First-principles data

* ordered WS₁.₂₅Se₀.₇₅ (Pm, #6): DFT-HSE06 theoretical largest gap near EF 1.387 eV, theoretical gap between the highest occupied and lowest unoccupied levels 1.387 eV
* Al₂BP₃(100) slab (I4̄m2, #119), 5.4 Å film: PET-OMAD-S (machine-learned potential) E_surf 1.11 J/m^2
* rhombohedral LaGaO3 (R-3c): SevenNet-0 (machine-learned potential) cell volume per atom 12.2 A^3/atom; vs experiment: volume 11.91 Å³/atom (diffraction)
* zinc hafnium tin oxide (Zn₄HfSnO₈) (F4̄3m, #216): DFT-PBEsol cell volume per atom 11.6 A^3/atom
* TiSeTe (R3m, #160), two-dimensional structure, 5 layers: PBE+D3(BJ) N(E) within ~0.2 eV of EF 0.505 states/eV per atom
* LuTlAsCl (R3m, #160), two-dimensional structure, 1 layer: DFT (LDA) (remark: doubtful) ionization energy 5.24 eV
* silver chromium telluride (AgCrTe₂) (P3̄m1, #164), (112̄0)-oriented surface, 8.3 Å film: AM05 work function 4.72 eV
* ordered Ge₀.₅Si₀.₅O₂(100) slab (Pmn2₁, #31), 8.3 Å film: LAK (remark: doubtful: it includes the strain energy of another functional's geometry) E_surf 2.23 J/m^2
* magnesium zinc cadmium oxide (Mg₂ZnCd₃O₆) (Cm, #8): LAK me* 0.23 m₀
* alpha-germanium selenide (Pnma, #62), two-dimensional structure, 1 layer: optB88-vdW (remark: doubtful: it includes the strain energy of another functional's geometry) formation enthalpy -0.15 eV/atom
* copper gallium iodide (CuGaI₄) (I4̄, #82), point defect Vac_{Ga} (q = 0), 30-atom cell: DFT-PBEsol average outward movement of the atoms coordinating the defect site -0.369 Å, maximum host-atom displacement 0.601 Å
* iron chromium sulfide (I4₁/amd, #141): DFT-r2SCAN N(E) within ~0.4 eV of EF 0.356 states/eV per atom, spin polarisation of the electronic states near the Fermi level 96.07 %, largest atomic spin magnetic moment 3.070 μB; vs experiment: FeCr2S4 (Fd-3m): ordered moment 4.2 μB (powder, for Fe, neutron diffraction)
* tantalum niobium vanadium oxide (TaNb₂VO₈) (P1̄, #2): DFT-PBEsol net spin moment 0.27 μ_B/atom
* GaAs (P3m1), neutral Ga-on-As antisite, 36-atom cell: DFT-PBE theoretical gap between the highest occupied and lowest unoccupied levels 0.000 eV
* ordered Mg₀.₅Zn₀.₅O(100) slab (Cmmm, #65), 15.5 Å film: DFT-PBEsol work function 5.96 eV
* rock-salt ScN (Fm-3m), (110) surface, 12.7 Å film: DFT-PBEsol E_surf 2.89 J/m^2
* scandium titanium nitride (Sc₃TiN₄) (Pm3̄m, #221): DFT-PBE formation enthalpy -1.86 eV/atom
* Mn-Co-Au compound Mn₂CoAu (P4/mmm, #123), (110)-oriented surface, 4.2 Å film: DFT-PBE (remark: not the ground state; doubtful: it includes the strain energy of another functional's geometry) E_surf 1.52 J/m^2
* KBiO3 (R-3): DFT-PBE crystallographic density Dx 5.474 g/cc, mean nearest-neighbour distance 2.251 Å, lattice parameter along the a axis 5.788 Å, lattice parameter c 18.57 Å, mean nearest-neighbour (NN) distance of bismuth for a coordination number of 6 2.162 Å
* Ti-Re compound TiRe, (010) slab, about 9 Å thick ({110} on the underlying cubic axes), with Nb for the outermost Ti: DFT (LDA) N(E) within ~0.2 eV of EF 0.807 states/eV per atom
* HfSiC2 (P3m1), Ga substituting for Si (site 1 of 2), 25% Ga: DFT-PBE lattice parameter along the a axis 3.363 Å, lattice parameter c 11.07 Å, ⟨dNN⟩ (dopant site, 4-fold coordination) 2.040 Å, relative change in volume per atom 2.251 %
* Ru (Fm-3m), (111) surface, 15.4 Å film: PET-OMAD-S (machine-learned potential) E_surf 2.47 J/m^2
* yttrium tetraboride (P4/mbm, #127), point defect Se_{B} (site 2 of 3), 1 in 32: SevenNet-0 (machine-learned potential) substitutional energy 3.85 eV
* SbBN₂ (P3̄m1, #164), point defect C_{N} (next to 3 Sb), 1 in 16: rev-vdW-DF2 lattice parameter along the a axis 2.859 Å, lattice parameter c 15.80 Å, ⟨dNN⟩ (dopant site, 3-fold coordination) 2.116 Å, relative change in volume per atom -0.407 %